trigonal Ge6SiC (P3m1), -3.6% biaxial strain in the (0001) plane by PET-OMat-S (machine-learned potential) → mean atomic volume 19.2 Å³ per atom
rhombohedral CS14 (R-3m), -1.5% biaxial strain in the (0001) plane by HSE06+D3 → mean atomic volume 27.3 Å³ per atom; vs expt.: unstrained CS14 (R-3m): volume = 25.30 Å³/atom (diffraction)